Simulation summary

At the PET-OMat-S (machine-learned potential) level, tantalum pentoxide (Ta₂O₅) (Cmmm) shows an orientation-averaged phonon thermal conductivity at 300 K of 9.995 W/m·K and an isotopically pure lattice thermal conductivity κ_pure at 300 K, averaged over x, y and z of 9.999 W/m·K. Experiment gives Ta2O5 (phase not stated) a thermal conductivity of 0.12 W/(m K) (cross-plane, 0.5-2.0 um sputtered film on silicon).
At the PET-MAD-S 1.6+D3(BJ) (machine-learned potential) level, BeNbOsGa (F4̄3m) shows a B_0 of 203 GPa.
According to TASK, Mg₄ZnS₅ (R3̄m) has a m_h* (harmonic average over directions) of 1.022 mₑ.
At the DFT-PBEsol level, Sr₂Au₃Ge (R3̄m) shows a lowest Γ-point phonon frequency excluding acoustic modes (imaginary reported as negative) of 44.82 cm-1.
At the r²SCAN-L level, LaAuGa₆ (P4/mmm) ((100) in-plane biaxial strain of +2%) shows an electronic DOS in a window of about ±0.2 eV centered on the Fermi energy of 0.271 states/eV per atom, an energy relative to the unstrained structure of 3.524 meV atom⁻¹ and an average in-plane stress (tensile positive) of 1.776 GPa.
According to r²SCAN+D3(BJ), gallium(II) sulfide (GaS) (R3̄m) has a lattice parameter a of 3.587 angstrom, a cell parameter along the c axis of 23.24 angstrom, a mass density of 3.916 g/cm³, a mean distance to the closest neighbouring atom of 2.329 angstrom and a mean interatomic distance between sulfur and its 3 nearest neighbouring atoms of 2.329 angstrom. In experiments on it, a = 3.605, c = 23.45 Å (3-layer polytype, powder X-ray diffraction). In experiments on GaS (P63/mmc), the density is 3.86 g/cm³ (298 K).
At the DFT (LDA) level, MnP-type tungsten phosphide (Pnma) ((001) in-plane biaxial strain of +1.5%) shows an electronic DOS in a window of about ±0.2 eV centered on the Fermi energy of 0.454 states/eV per atom.
According to DFT-r2SCAN, NaInS₂ (I4̄2d) has a lowest Γ-point phonon frequency excluding acoustic modes (imaginary reported as negative) of 86.20 cm-1.
At the DFT (LDA) level, ZnZrRh (P4/nmm) shows an electronic DOS in a window of about ±0.4 eV centered on the Fermi energy of 0.629 states/eV per atom.
At the MS-PBEl level, TiNiAs (P6₃/mmc) (keeping the HfNiAs lattice) shows an electronic DOS in a window of about ±0.2 eV centered on the Fermi energy of 0.698 states/eV per atom, a DOS spin polarization near E_F of 5.87 % and a largest local spin magnetic moment μ_spin of 0.122 Bohr magnetons.
At the DFT-r2SCAN level, Rb2KPdF6 (I4/m) shows a formation energy per atom of -2.4 eV atom⁻¹.
According to BEEF-vdW, CeCuOSe (P4/nmm) has an electronic DOS in a window of about ±0.2 eV centered on the Fermi energy of 1.600 states/eV per atom, a DOS spin polarization near E_F of 99.99 % and a largest local spin magnetic moment μ_spin of 0.963 Bohr magnetons.